Simulation summary

Lu3Zr2N4 [P-3m1], in the Y3Zr2N4 lattice
functional: DFT-r2SCAN
resistivity from phonons at 300 K (in the basal plane): 56.75 μΩ cm
resistivity from phonons at 300 K (along c): 123.8 μΩ cm
electron-phonon coupling constant λ: 0.591
electrons' mean free path at 300 K: 3.050 nm

CaSb2SnO6 [R3]
functional: DFT-r2SCAN
mean electron mass: 0.65 electron masses

BaTiN2 [P4/nmm]
functional: DFT (LDA)
volume: 15 Å³ per atom

ScMgAl [Imma]
functional: optB88-vdW
energy of formation: -0.2 eV per atom

Ti4NbWAl6 [C2/m]
functional: HISS
density of states within about 0.4 eV of the Fermi level: 0.457 states/eV per atom

hexagonal close-packed Ir
functional: DFT-HSE06
density of states within about 0.2 eV of the Fermi level: 0.912 states/eV per atom

NaLiTa2S4 [P-3m1]
functional: DFT-r2SCAN
remark: without LO-TO splitting
top optical phonon: 431 cm⁻¹

InS [F-43m]
functional: rev-vdW-DF2
volume: 31 Å³ per atom
expt.: InS (Pnnm): volume = 23.29 Å³/atom (diffraction)